{"compound": "Li2O", "space_group": "Fm-3m", "method": "optB88-vdW", "V/N [Å³/atom]": 8.2, "experiment": "volume 8.18 Å³/atom (diffraction)"}
{"compound": "tetragonal TiRhAl₂", "space_group": "P4/mmm", "method": "OFR2", "calculated band gap [eV]": 0.00}
{"compound": "hexagonal BaY", "space_group": "P6̄m2", "method": "BLYP", "in-plane ρ_0 × λ (⊥ c) [10⁻¹⁶ Ω m²]": 16.80, "ρλ along the c-axis [10⁻¹⁶ Ω m²]": 15.90}
{"compound": "tetragonal AuInSn", "space_group": "P4/nmm", "method": "r²SCAN", "ρλ along the c-axis [10⁻¹⁶ Ω m²]": 13.81}
{"compound": "orthorhombic NaGaSeTe", "space_group": "I2₁2₁2₁", "method": "MN12-SX", "calculated band gap [eV]": 2.56}
{"compound": "trigonal MgLaAg₂Zn₂", "space_group": "P3̄m1", "method": "GGA-PBEsol", "B_0 [GPa]": 71}
{"compound": "CaAuAgIn", "space_group": "F-43m", "method": "r²SCAN", "average DOS within approximately ±0.2 eV of the Fermi level [states/eV per atom]": 0.387, "Fermi velocity averaged over the Fermi surface [10⁵ m/s]": 9.076}
{"compound": "rhombohedral YZrPSe", "space_group": "R3m", "method": "r²SCAN", "remark": "doubtful", "ρ(300 K) [uOhm cm]": 62.1}
{"compound": "monoclinic ordered In₀.₇₅Ga₀.₂₅As₀.₇₅Sb₀.₂₅", "space_group": "Pm", "system": "uniaxially strained by +1.5% along [001]", "method": "r²SCAN", "frequency of the lowest Γ-point optical mode (negative values denote imaginary frequencies) [cm^-1]": 36.14}
{"compound": "monoclinic LaRhGa", "space_group": "C2/m", "method": "r²SCAN", "remark": "doubtful: two programs disagree under PBEsol", "unit-cell parameter a [angstrom]": 10.25}
{"compound": "cubic ordered RbCl₀.₂₅Br₀.₇₅", "space_group": "Pm3̄m", "system": "uniaxially strained by -1.2% along [110]", "method": "HSE", "frequency of the lowest Γ-point optical mode (negative values denote imaginary frequencies) [cm^-1]": 33.42}
{"compound": "monoclinic N₃SO₂F", "space_group": "Cc", "system": "external pressure of 1.5 GPa", "method": "r²SCAN+D3(BJ)", "maximum distance from O to its first-shell neighbors [angstrom]": 1.417}
{"compound": "triclinic Al₂SeSH₂", "space_group": "P1", "method": "rVV10", "B_0 [GPa]": 18}
{"compound": "tetragonal Mo₂Ag₂Cu", "space_group": "I4mm", "system": "uniaxially strained by +0.8% along [001]", "method": "GGA-PBEsol", "remark": "without LO-TO splitting", "highest-frequency Γ mode without LO–TO splitting [cm^-1]": 225}
{"compound": "CaBi2", "space_group": "Cmcm", "method": "HSE", "remark": "without LO-TO splitting", "highest-frequency Γ mode without LO–TO splitting [cm^-1]": 169}
{"compound": "Ni2GeO6", "space_group": "C2/m", "method": "LDA+U", "average electron effective mass [m_e]": 1.32}
{"compound": "monoclinic CsInS₂", "space_group": "C2/c", "method": "MACE-MPA-0 (machine-learned potential)", "V/N [Å³/atom]": 37.6}
{"compound": "AuSnAs", "space_group": "R3m", "method": "GGA-PBEsol", "remark": "doubtful", "average electron effective mass [m_e]": 0.07}
{"compound": "orthorhombic TaW₂Mo", "space_group": "Immm", "system": "external pressure of 4 GPa", "method": "PET-OMAD-S (machine-learned potential)", "remark": "without LO-TO splitting", "highest-frequency Γ mode without LO–TO splitting [cm^-1]": 256}
{"compound": "monoclinic CdInGaSe₂Te₂", "space_group": "C2", "system": "uniaxially strained by -1.2% along [001]", "method": "MACE-MPA-0 (machine-learned potential)", "E(ε) − E(0) [meV/atom]": 0.343, "σ (uniaxial, tension positive) [GPa]": -0.279}
{"compound": "rhombohedral YTiP₂", "space_group": "R3̄m", "method": "LDA", "average DOS within approximately ±0.2 eV of the Fermi level [states/eV per atom]": 0.513, "Fermi velocity averaged over the Fermi surface [10⁵ m/s]": 4.360}
{"compound": "orthorhombic ZrTiSi", "space_group": "Fmmm", "method": "SOGGA", "V/N [Å³/atom]": 16.8}
{"compound": "tetragonal TiS₂", "space_group": "P4₂/mnm", "method": "GFN1-xTB (tight binding)", "remark": "doubtful: it relaxed to a cell whose proportions differ from the given one's by over 8%", "frequency of the lowest Γ-point optical mode (negative values denote imaginary frequencies) [cm^-1]": 34.21}
{"compound": "tetragonal WNi₃In₂", "space_group": "P4/mmm", "method": "GGA-PBEsol", "V/N [Å³/atom]": 14.2}
{"compound": "monoclinic ordered Ba₀.₅Sr₂.₅OS₂", "space_group": "Cm", "method": "GGA-PBEsol", "longitudinal acoustic velocity (polycrystalline average) [km s⁻¹]": 4.727, "S-wave velocity of the polycrystalline material [km s⁻¹]": 2.633, "θ_D from the mean sound velocity [K]": 303.4}
{"compound": "Ta2GeC", "space_group": "P63/mmc", "method": "HSE", "B_0 [GPa]": 228}
{"compound": "monoclinic ordered Ba₁.₅Sr₀.₅HfSe₄", "space_group": "C2", "method": "MACE-MPA-0 (machine-learned potential)", "V/N [Å³/atom]": 34.2}
{"compound": "monoclinic ordered Sc₀.₅In₀.₅N", "space_group": "P2/m", "method": "GGA-PBEsol", "B_0 [GPa]": 195}
{"compound": "NaRuO3", "space_group": "P21/m", "method": "r²SCAN", "total magnetic moment per atom [μ_B/atom]": 0.20}
{"compound": "trigonal Li₆NI₃", "space_group": "P3̄m1", "method": "HSE", "V/N [Å³/atom]": 19.7}
{"compound": "rhombohedral SnGe₂C", "space_group": "R3m", "system": "external pressure of 6 GPa", "method": "HSEsol", "V/N [Å³/atom]": 17.8}
{"compound": "cubic KNa₂As", "space_group": "Fm3̄m", "method": "SevenNet-l3i5+D3(BJ) (machine-learned potential)", "remark": "without LO-TO splitting", "highest-frequency Γ mode without LO–TO splitting [cm^-1]": 166}